Measurements on GaPO4 (P3121) find an electronic permittivity of 2.57 (optical). Measurements on GaPO4 (quartz type, P3121) find a refractive index of 1.603 (at 589 nm). With GGA-PBEsol, we obtain for ideal β-cristobalite gallium orthophosphate a lowest optical phonon at the zone centre (negative if imaginary) of -130.0 cm⁻¹, a mean electronic relative permittivity of 2.155, a long-wavelength refractive index (mean over directions) of 1.468 and a birefringence (extraordinary less ordinary index) of 0.000.

With Tersoff (force field), we obtain for GeSi3 [P3m1] (+2.4% biaxial strain in the (0001) plane, other dimensions held) an energy relative to the unstrained cell of 16.21 meV/atom and a mean in-plane stress, positive in tension of 4.983 GPa.

With r2SCAN meta-GGA, we obtain for NiAu2In4 [R-3m] a lowest optical phonon at the zone centre (negative if imaginary) of 54.93 cm⁻¹.

Calculations on Ag4SiGeSe6 [Cm, monoclinic] with GGA-PBEsol (remark: without LO-TO splitting) yield a highest zone-center phonon of 419 cm⁻¹.

With r²SCAN+SOC, we obtain for GaAu2Cu9 [P-3m1, trigonal] a formation energy of -0.1 eV per atom.

With evGW0@PBEsol, we obtain for KLiWO4 (lithium potassium tungstate) [I-4, tetragonal] a computed band gap of 7.5 eV.

With r2SCAN meta-GGA, we obtain for Al3N2As [Cm] a volume of 14 Å³ per atom.

With r2SCAN meta-GGA, we obtain for Zn2In3GaO8 [R-3m, rhombohedral] (remark: doubtful) a hole mass (harmonic mean over directions) of 1.482 m_e.